{"compound": "Ta3Pb", "space_group": "No. 121", "system": "biaxially strained by -1.5% in the (110) plane", "method": "r²SCAN", "computed energy band gap [eV]": 0.00, "observed": "unstrained Ta3Pb (Pm-3n): band gap = 0 eV (a metal, no gap)"}
{"compound": "UNi2Si2", "space_group": "No. 139", "method": "GGA-PBEsol", "computed energy band gap [eV]": 0.00, "observed": "band gap = 0 eV (ThCr2Si2 type, a metal, no gap)"}
{"compound": "Co4CdIn3", "space_group": "No. 123", "method": "HSE", "computed energy band gap [eV]": 0.00}
{"compound": "W2S2SeTe", "system": "2D sheet", "method": "GW (G0W0@r²SCAN)", "computed energy band gap [eV]": 2.31}
{"compound": "B6As5Sb", "space_group": "No. 6", "system": "biaxially strained by -2% in the (100) plane", "method": "HSE", "computed energy band gap [eV]": 1.29}
{"compound": "OBr2", "space_group": "I41/amd", "system": "at 0.5 GPa", "method": "PBEsol+D3", "computed energy band gap [eV]": 0.00}
{"compound": "Cs2TiF2Br4", "space_group": "No. 12", "method": "HSE", "computed energy band gap [eV]": 2.87}
{"compound": "C2H4N2NiSe4", "space_group": "P21/c", "method": "HISS", "computed energy band gap [eV]": 3.13}
{"compound": "NbAs", "space_group": "I41md", "system": "+1.12% shear strain between [001] and [110]", "method": "r²SCAN", "computed energy band gap [eV]": 0.00, "observed": "unstrained NbAs (I41md): band gap = 0 eV (a metal, no gap)"}
{"compound": "SrLa2HfO6", "space_group": "R-3", "method": "LAK", "computed energy band gap [eV]": 4.65}
{"compound": "RhCo2Pt2", "space_group": "No. 12", "method": "PBEsol+DMFT", "computed energy band gap [eV]": 0.00}
{"compound": "Sr2PbB3P3O15", "space_group": "C2", "system": "+3% uniaxial strain along [100], other dimensions held", "method": "HSE", "computed energy band gap [eV]": 6.53}
{"compound": "Ca3Ni8Sn", "space_group": "No. 160", "system": "under 5 GPa pressure", "method": "r²SCAN", "computed energy band gap [eV]": 0.00}
{"compound": "CrRhAu", "space_group": "No. 129", "method": "rMS-RPBEl", "remark": "not the ground state; doubtful", "computed energy band gap [eV]": 0.00}
{"compound": "C2H6Zn", "space_group": "No. 14", "method": "HSE06+D3", "computed energy band gap [eV]": 5.61}
{"compound": "GeTe", "space_group": "No. 194", "method": "GGA-PBEsol", "computed energy band gap [eV]": 0.00, "observed": "GeTe (R3m): optical gap = 0.8 eV (crystalline, approximate absorption edge, probably Burstein-shifted above the true gap)"}
{"compound": "Cu2InGaS4", "space_group": "No. 121", "system": "under 1.5 GPa pressure", "method": "HSE", "computed energy band gap [eV]": 1.56}
{"compound": "Li2TlAsS4", "space_group": "No. 121", "method": "r²SCAN", "computed energy band gap [eV]": 1.66}
{"compound": "In2Ga2N3As", "space_group": "Pm", "method": "WC", "computed energy band gap [eV]": 0.00}
{"compound": "Pb2ScBiO6", "space_group": "No. 148", "system": "uniaxially strained by +1.5% along [0001]", "method": "HSE", "computed energy band gap [eV]": 2.78}
{"compound": "ScSbSe3", "space_group": "No. 11", "system": "under biaxial strain of +1.6% in the (001) plane, other dimensions fixed", "method": "DD-r²SCANH", "computed energy band gap [eV]": 1.35}
{"compound": "alpha-CdSO4", "method": "PBE0@PBE", "computed energy band gap [eV]": 6.00}
{"compound": "Zr4Pt4SnGeSi2", "space_group": "Pm", "system": "+2.4% uniaxial strain along [001], other dimensions held", "method": "PBE0-1/3", "computed energy band gap [eV]": 2.45}
{"compound": "merenskyite (PdTe2)", "system": "+0.75% shear deformation between [0001] and [1-100]", "method": "HSE", "computed energy band gap [eV]": 0.00, "observed": "unstrained PdTe2 (C6, P-3m1): band gap = 0 eV (a metal, no gap)"}
{"compound": "Ag2Al", "space_group": "Pmmn", "method": "HSE", "computed energy band gap [eV]": 0.00}
{"compound": "NiSe2", "space_group": "No. 12", "method": "LDA", "computed energy band gap [eV]": 0.00}
{"compound": "AlVNb2O8", "space_group": "No. 8", "system": "ferromagnetic order", "method": "PBEsol+U", "computed energy band gap [eV]": 1.48}
{"compound": "Mo2VReTe8", "space_group": "Imm2", "system": "+1% biaxial strain in the (010) plane", "method": "rev-vdW-DF2", "computed energy band gap [eV]": 0.37}
{"compound": "MnFeCo3Ni3", "space_group": "No. 66", "system": "biaxially strained by +1% in the (001) plane", "method": "GGA-PBEsol", "computed energy band gap [eV]": 0.00}
{"compound": "TaSn2PtS8", "space_group": "No. 10", "system": "biaxially strained by +1% in the (001) plane", "method": "rev-vdW-DF2", "computed energy band gap [eV]": 0.00}
{"compound": "PbSnCdTe3", "space_group": "No. 44", "method": "HSE", "computed energy band gap [eV]": 0.00}
{"compound": "WRe2S2Se2Te2", "space_group": "No. 156", "method": "HISS", "computed energy band gap [eV]": 0.00}